{"compound": "Fe3Ge", "space_group": "No. 223", "method": "PBE", "D_calc [g/cm3]": 8.11, "formation energy ΔEcp relative to the most competing phases [meV/atom]": 16, "atomization energy per atom [eV per atom]": 4.70, "DOS at EF [per eV per atom]": 0.62}
{"compound": "CdNa2O2", "space_group": "No. 33", "method": "r2SCAN", "total magnetic moment per atom [Bohr magnetons per atom]": 0.0}
{"compound": "LaScAs2", "space_group": "R-3m", "method": "PBE", "heat of formation [eV per atom]": -1.4}
{"compound": "Mn2O6Te", "space_group": "No. 157", "method": "PBE", "theoretical electronic band gap [eV]": 1.1}
{"compound": "nickel molybdate", "space_group": "No. 109", "method": "r2SCAN+U", "largest atom-resolved magnetic moment [Bohr magnetons]": 1.67, "volume magnetization μ0M [T]": 0.36, "energy gain of the FM state over the most stable alternative spin configuration [meV per magnetic atom]": 1.2, "lab value": "NiMoO4 (C2/m): ordered moment = 1.45 μB (for Ni, 1.5 K, neutron powder diffraction)"}
{"compound": "DyBO3", "space_group": "P212121", "method": "PBE", "D_calc [g/cm3]": 7.04, "formation energy ΔEcp relative to the most competing phases [meV/atom]": 96, "lab value": "DyBO3 (L-DyBO3 (vaterite-type, L-YBO3 structure)): density = 6.68 g/cm³"}
{"compound": "AuKH3", "space_group": "No. 139", "method": "HSE06", "theoretical electronic band gap [eV]": 2.5}
{"compound": "PaCsSe3", "space_group": "No. 62", "method": "r2SCAN+rVV10", "volume [Å^3/atom]": 34}
{"compound": "Cs3NiO6", "space_group": "No. 2", "method": "r2SCAN+U", "remark": "the magnetic order is undecided", "largest atom-resolved magnetic moment [Bohr magnetons]": 0.78, "volume magnetization μ0M [T]": 0.05, "energy gain of the FM state over the most stable alternative spin configuration [meV per magnetic atom]": -1}
{"compound": "Sr(BrO3)2·H2O", "space_group": "C2/c", "method": "r2SCAN+rVV10", "heat of formation [eV per atom]": -0.9, "lab value": "formation enthalpy = -1014 kJ/mol for Sr(BrO3)2(H2O), or -0.8758 eV/atom (monoclinic)"}
{"compound": "LiLuO2", "space_group": "I41/amd", "method": "PBE", "heat of formation [eV per atom]": -2.9}
{"compound": "HgCa2F6", "space_group": "No. 166", "method": "r2SCAN+rVV10", "heat of formation [eV per atom]": -3.3}